Task: estimate the MACE-MPA-0 (machine-learned potential) result for Pb$_{2}$BiNbO$_{6}$ (P4/mmm).
Answer: volume 15.7 Å³/atom

Q: What does r²SCAN give for Sn3SSeTe (P3m1)?
A: The lattice constant a is 4.281 Å, the lattice constant c is 10.75 Å, the density is 5.792 g/cm³ and the mean distance to the nearest neighbour is 2.912 Å.

Task: estimate the MACE-MPA-0 (machine-learned potential) result for Co$_{3}$NiSiPb (P3m1) (-1.5% uniaxial strain along [0001]).
Answer: energy relative to the unstrained cell 0.131 meV/atom and uniaxial stress, positive in tension -0.205 GPa

Task: estimate the r²SCAN result for SrScB$_{4}$C$_{4}$ (P4/m) (-3% uniaxial strain along [110]).
Answer: density of states within about 0.2 eV of the Fermi level 0.093 states/eV per atom

Task: estimate the PBEsol result for TaNBr (Cmmm).
Answer: density of states within about 0.2 eV of the Fermi level 0.445 states/eV per atom

Task: estimate the PBEsol result for TiNb$_{3}$Al$_{2}$C$_{2}$ (P3m1) (+2.4% biaxial strain in the (0001) plane).
Answer: strain normal to the (0001) plane -1.788 %

Q: What does PBEsol give for Sn3SiO8 (C2) (on the lattice of SiGe3O8) (remark: doubtful)?
A: The hole mass (harmonic mean over directions) is 2.768 m_e.

Q: What does revPBE+D3(BJ) give for zinc-blende gallium arsenide?
A: The shear modulus (Hill average) is 42.73 GPa, the Young's modulus (Hill average) is 106.7 GPa, the elastic constant C11 is 109.1 GPa, the elastic constant C12 is 51.31 GPa and the elastic constant C44 is 55.57 GPa.
As measured, it has a shear modulus of 47 GPa (polycrystal, 298 K), a Young's modulus of 119 GPa (single crystal), a C11 of 118.8 GPa (zinc blende), a C12 of 53.72 GPa (zincblende, single crystal, 298 K, adiabatic) and a C44 of 59.5 GPa (298 K).

Task: estimate the PBEsol result for a 2D form of ordered WSe$_{1.5}$Te$_{0.5}$ (-3% uniaxial strain in its plane, at right angles to a shortest lattice vector) (remark: doubtful).
Answer: electron affinity 3.74 eV

Task: estimate the PBEsol result for Ti$_{2}$Ta$_{2}$VN$_{5}$ (I4mm).
Answer: density 9.887 g/cm³, mean distance to the nearest neighbour 2.084 Å, lattice constant a 3.016 Å, lattice constant c 21.37 Å and mean distance from the Ta site to its 6 nearest neighbours 2.140 Å

Q: What does PBE+U give for Mn$_{2}$Ni$_{3}$O$_{8}$ (C2/m)?
A: The energy of formation is -1.34 eV/atom.

Q: What does revPBE give for calcium ruthenium trioxide (I4/mcm) (on the lattice of SrRuO3)?
A: The density of states within about 0.2 eV of the Fermi level is 0.521 states/eV per atom, the spin polarisation near the Fermi level is -46.20 % and the largest spin moment on one atom is 1.333 μB.

Task: estimate the PBE result for TaSiC$_{2}$ (P3m1).
Answer: volume 12.4 Å³/atom

Task: estimate the PBE result for La2Co3MnSi4 (P-4m2).
Answer: largest spin moment on one atom 0.720 μB

Task: estimate the HSE06@PBE result for K$_{2}$S$_{2}$O$_{4}$ClF (Pm).
Answer: calculated smallest direct gap 2.807 eV

Q: What does PET-MAD-S 1.6 (machine-learned potential) give for ZnBiF$_{6}$ (R-3) (+2.4% uniaxial strain along [0001], other dimensions held) (remark: doubtful: it relaxed to a cell whose proportions differ from the given one's by over 8%)?
A: The energy relative to the unstrained cell is 1.901 meV/atom and the uniaxial stress, positive in tension is 1.709 GPa.

Task: estimate the LDA result for Ti$_{2}$N$_{2}$O (Cmc2$_{1}$) (+3.6% shear strain between [100] and [001]) (remark: doubtful).
Answer: hole mass (harmonic mean over directions) 1.705 m_e

Q: What does PBEsol give for Zr$_{2}$CoNiSi$_{4}$ (Pm) (+0.75% biaxial strain in the (001) plane)?
A: The longest distance from Ni to its first shell of neighbours is 2.635 Å and the strain normal to the (001) plane is -0.584 %.

Task: estimate the PET-MAD-S 1.6 (machine-learned potential) result for CdBe4SSe4 (Imm2).
Answer: shear modulus (Hill average) 44.00 GPa, Young's modulus (Hill average) 110.0 GPa, Poisson's ratio (Hill average) 0.249, longitudinal speed of sound in a polycrystal 5.440 km/s, transverse speed of sound in a polycrystal 3.143 km/s and elastic Debye temperature 392.7 K

Q: What does r²SCAN give for K2NiF4-type La$_{2}$NiO$_{4}$?
A: The density of states within about 0.2 eV of the Fermi level is 0.263 states/eV per atom, the spin polarisation near the Fermi level is -67.05 % and the largest spin moment on one atom is 1.025 μB.
In experiments on La2NiO4 (P42/ncm), the ordered moment is 1.7 μB (for Ni, roughly).

Task: estimate the PET-OMAD-S+D3(BJ) (machine-learned potential) result for indium monotelluride (P6$_{3}$/mmc) (-1.2% biaxial strain in the (0001) plane) (remark: without LO-TO splitting).
Answer: top optical phonon 213 cm-1

Q: What does PET-OMat-S (machine-learned potential) give for MnFe2Pd4Ni5 (Pmm2) (+1% biaxial strain in the (001) plane)?
A: The energy relative to the unstrained cell is 1.570 meV/atom and the mean in-plane stress, positive in tension is 1.918 GPa.

Q: What does PET-OMat-S (machine-learned potential) give for In$_{2}$GaPAs$_{2}$ (P3m1) (remark: without LO-TO splitting)?
A: The top optical phonon is 325 cm-1.

Q: What does rSCAN give for cubic SrF2 (Fm-3m)?
A: The calculated band gap is 7.58 eV.

Task: estimate the PBEsol result for gallium oxide (R-3) (+2.4% uniaxial strain along [0001]).
Answer: lattice constant a 5.016 Å, lattice constant c 14.24 Å, density 6.020 g/cm³, mean distance to the nearest neighbour 1.926 Å, shortest distance from O to its first shell of neighbours 1.906 Å and longest distance from O to its first shell of neighbours 2.142 Å
As measured, unstrained Ga2O3 (α, R-3c) has a density of 6.44 g/cm³ (X-ray density).

Q: What does PBEsol give for Ga2AlAs3 (Imm2) (+0.8% uniaxial strain along [010])?
A: The mean electron mass is 0.04 m_e.

Q: What does PBEsol give for ordered Cd$_{0.25}$Zn$_{0.75}$O (Cm) (on the lattice of MgZn3O4)?
A: The calculated smallest direct gap is 0.334 eV.
In the lab, Cd0.25Zn0.75O (alloy, P63mc) shows a band gap of 2.46 eV (film, near-band-edge luminescence).

Q: What does PBEsol give for Ga$_{2}$AlN$_{3}$ (P3m1) (P3m1 order with 17% unlike pairs)?
A: The volume is 11.1 Å³/atom.

Q: What does LDA give for SnBrCl (P4/nmm)?
A: The volume is 28.1 Å³/atom.

Q: What does LDA give for Cs$_{2}$PbMgBr$_{6}$ (Pmm2)?
A: The calculated smallest direct gap is 1.995 eV.

Q: What does RPBE give for ordered In$_{0.5}$Ga$_{1.5}$O$_{3}$ (Cm) (remark: doubtful: it includes the strain energy of another functional's geometry)?
A: The energy of formation is -1.51 eV/atom.

Task: estimate the PBEsol result for Ca$_{2}$ScNbO$_{6}$ (P4/mmm).
Answer: calculated band gap 1.42 eV